Simulation summary

Rb₂P₃N₃ (Fmmm, orthorhombic) | r²SCAN+D3(BJ) | electron effective mass 0.22 m_e
AlInSc₂N₄ (Pm, monoclinic) | RPA@r²SCAN | formation energy -1.24 eV/atom
Pt₄CuIr (I422, tetragonal) | DFT-r2SCAN | formation energy 0.25 eV/atom
Sc₂LiNaTe₄ (I4̄, tetragonal) | r²SCAN+D3(BJ) | static dielectric constant 7.6
MgCd3O4 (P-4m2) | r²SCANh | computed band gap 1.33 eV
ZnHgMg₂Te₂S₂ (Fmm2, orthorhombic) | MACE-MPA-0 (machine-learned potential) | formation energy -0.74 eV/atom
LiSr2AsO (P4/mmm) | SevenNet-0+D3(BJ) (machine-learned potential) | bulk modulus 57 GPa
Lu₂MgO₄ (Imma, orthorhombic) | DFT-PBEsol (remark: doubtful) | hole mass (harmonic mean over directions) 1.580 m_e
NaKSbH (P3m1, trigonal) | AFQMC | cohesive energy 2.130 eV/atom
AlNaSe₂ (C2/c, monoclinic) | PET-OMat-S+D3(BJ) (machine-learned potential) (remark: doubtful: it relaxed to a cell whose proportions differ from the given one's by over 8%) | lowest optical phonon at the zone centre (negative if imaginary) 86.65 cm⁻¹
SiGe3O8 (P-4), +2.4% biaxial strain in the (001) plane, other dimensions held | MACE-MPA-0 (machine-learned potential) (remark: without LO-TO splitting) | highest zone-center phonon 991 cm-1
A15 GaMo₃ | TM | volume 15.0 Å³/atom [expt.: volume = 15.06 Å³/atom (65 K, diffraction)]
La4CuIn3 (Pmm2), -1% uniaxial strain along [010] | DFT-PBEsol | lowest optical phonon at the zone centre (negative if imaginary) 13.86 cm⁻¹
CsRbGeBr4 (I4mm) | r²SCAN+D3(BJ)-ATM | formation energy -1.59 eV/atom
cesium lead bromide (I4/mcm, tetragonal), +1.6% equibiaxial strain in (110) | DFT (LDA) (remark: doubtful) | mean electronic relative permittivity 4.507 | long-wavelength refractive index (mean over directions) 2.123
ZnZr₂Mg₂ (I4/mmm, tetragonal) | r²SCAN+rVV10+SOC | formation energy -0.11 eV/atom
In₇PAs₆ (R3m, rhombohedral), at 2 GPa | r²SCAN+D3(BJ)-ATM | volume 26.9 Å³/atom
beryllium telluride (F4̄3m, cubic) | PET-MAD-S 1.6 (machine-learned potential) | formation energy -0.47 eV/atom
Zn₆Ru₂CdCa₃ (R3m, rhombohedral) | PET-OMAD-S (machine-learned potential) | bulk modulus 84 GPa
Hg₄CdSe₂Te₃ (I4̄m2, tetragonal) | rev-vdW-DF2 | computed band gap 0.00 eV
FrNaHgS2 (I-4m2) | DFT-r2SCAN | density 5.889 g/cm³ | mean distance to the nearest neighbour 2.901 Å | lattice constant a 4.457 Å | lattice constant c 14.50 Å | mean distance from the Na site to its 4 nearest neighbours 2.673 Å
Zn₃Te₂Cl₂ (I2₁3, cubic) | DFT-PBEsol (remark: without LO-TO splitting) | highest zone-center phonon 244 cm-1
FeNb₅ (P4/mmm, tetragonal), +1.6% equibiaxial strain in (001) | PBEsol+SOC | magnetic moment 0.10 μB/atom
CdI2-type calcium iodide (P3̄m1, trigonal) | DFT (LDA) | volume 37.4 Å³/atom
Ga₂Ag₂GeO₆ (C2/m, monoclinic) | MACE-MPA-0+D3(BJ) (machine-learned potential) | elastic Debye temperature 353.1 K
InGeSbI₆ (P312, trigonal) | DFT-r2SCAN | electron effective mass 0.42 m_e
ringwoodite (magnesium orthosilicate), +3% [111] uniaxial strain, lateral dimensions fixed | DFT-r2SCAN | mean distance to the nearest neighbour 1.790 Å | shortest distance from Si to its first shell of neighbours 1.674 Å | longest distance from Si to its first shell of neighbours 1.680 Å
ZnMg₃Te₄ (I4̄2m, tetragonal) | r²SCAN+rVV10 | volume 32.0 Å³/atom
MnTiTe₄ (P3̄m1, trigonal), [112̄0]–[0001] shear strain: +1.5% | DFT-HSE06 | computed band gap 0.00 eV
TiMoNi2Zn2 (P-3m1) | DFT-HSE06 | formation energy -0.17 eV/atom
CsK2AsO4 (I-42m), at 5 GPa | DFT-r2SCAN | static dielectric constant 7.7
NaGeSb (P6₃mc, hexagonal) | MACE-MPA-0 (machine-learned potential) | lowest optical phonon at the zone centre (negative if imaginary) 30.66 cm⁻¹